At the EAM (force field) level, AgCuAl [P3m1] (at 9 GPa) (remark: without LO-TO splitting) shows a top zone-centre optical mode of 293 cm-1.
At the PET-MAD-S 1.6 (machine-learned potential) level, Bi3Ga2In [#156] (remark: without LO-TO splitting) shows a top zone-centre optical mode of 181 cm-1.
At the PET-MAD-S 1.6 (machine-learned potential) level, ordered Si0.5Ge0.5 [#25] (remark: without LO-TO splitting) shows a top zone-centre optical mode of 478 cm-1. Experiment gives Si0.5Ge0.5 (diamond-type random alloy, Fd-3m) a highest zone-centre phonon of 490 cm⁻¹ (film, 300 K, Raman scattering).
According to MACE-MPA-0 (machine-learned potential), ordered HgSe0.5Te0.5 [#115] (remark: without LO-TO splitting) has a top zone-centre optical mode of 128 cm-1.
According to MACE-MPA-0 (machine-learned potential), AlInTi4C2 [#187] (remark: without LO-TO splitting) has a top zone-centre optical mode of 546 cm-1.
At the PET-MAD-S 1.6 (machine-learned potential) level, ordered Sn0.125Si0.875 [#156] (constrained to the GeSi7 lattice) (remark: without LO-TO splitting) shows a top zone-centre optical mode of 530 cm-1.
According to optB88-vdW, ordered PtS0.75Se1.25 [#156] (remark: without LO-TO splitting) has a top zone-centre optical mode of 319 cm-1.
At the PET-OMat-S+D3(BJ) (machine-learned potential) level, trigonal tellurium [#154] (ε_biax = -2.25% in the (0001) plane) (remark: without LO-TO splitting) shows a top zone-centre optical mode of 134 cm-1. Experiment gives unstrained Te (P3221) a highest zone-centre phonon of 142 cm⁻¹ (Raman).
At the DFT (LDA) level, silicon dioxide [#122] (remark: without LO-TO splitting) shows a top zone-centre optical mode of 1121 cm-1. Experiment gives SiO2 (rutile (stishovite), P42/mnm) a highest zone-centre phonon of 967 cm⁻¹ (Raman scattering).
According to PET-OMAD-S (machine-learned potential), YGa4InN6 [#8] (remark: without LO-TO splitting) has a top zone-centre optical mode of 693 cm-1.
At the DFT-PBE level, BeCuP [#129] (remark: without LO-TO splitting) shows a top zone-centre optical mode of 530 cm-1.
According to PET-OMat-S+D3(BJ) (machine-learned potential), AlB2P2Sb [#156] (pressure: 10 GPa) (remark: without LO-TO splitting) has a top zone-centre optical mode of 802 cm-1.
At the DFT-PBEsol level, strontium metaplumbate [#140] (remark: without LO-TO splitting) shows a top zone-centre optical mode of 623 cm-1.
According to PET-OMat-S (machine-learned potential), ordered Ta0.75Nb0.25O2 [#10] (remark: without LO-TO splitting) has a top zone-centre optical mode of 705 cm-1.
According to GFN1-xTB (tight binding), a two-dimensional crystal of niobium(IV) selenide (uniaxially strained in-plane by +1.5%, normal to a shortest lattice vector) (remark: without LO-TO splitting) has a top zone-centre optical mode of 264 cm-1.
According to PBE+D3(BJ), Pb3Ag2 [#164] (remark: without LO-TO splitting) has a top zone-centre optical mode of 104 cm-1.
According to PBE+D3(BJ), Mo2S2SeTe [#156] (ε_biax = +3% in the (0001) plane) (remark: without LO-TO splitting) has a top zone-centre optical mode of 414 cm-1.
According to MACE-MPA-0 (machine-learned potential), IrMoSi [#216] (remark: without LO-TO splitting) has a top zone-centre optical mode of 270 cm-1.
At the DFT (LDA) level, 2H-tungsten(IV) selenide (ε_biax = +1% in the (0001) plane) (remark: without LO-TO splitting) shows a top zone-centre optical mode of 308 cm-1. When unstrained WSe2 (P63/mmc) is measured, the highest zone-centre phonon is 310 cm⁻¹ (resonant Raman scattering).
At the optB88-vdW level, tetragonal AIS (ε_biax = -3% in the (110) plane) (remark: without LO-TO splitting) shows a top zone-centre optical mode of 314 cm-1.
According to DFT-PBEsol, D03 triiron silicide (constrained to the Fe3Al lattice) (remark: without LO-TO splitting) has a top zone-centre optical mode of 304 cm-1.
At the DFT (r2SCAN) level, ordered Cd0.5Zn0.5S [#156] (remark: without LO-TO splitting) shows a top zone-centre optical mode of 328 cm-1.
At the DFT-PBEsol level, ferroelectric orthorhombic hafnium dioxide (ε_biax = +2% in the (001) plane) (remark: without LO-TO splitting) shows a top zone-centre optical mode of 709 cm-1. When unstrained HfO2 (P21/c) is measured, the highest zone-centre phonon is 773 cm⁻¹ (Raman scattering).
At the PET-OMat-S (machine-learned potential) level, HfV2Si [#225] (remark: without LO-TO splitting) shows a top zone-centre optical mode of 295 cm-1.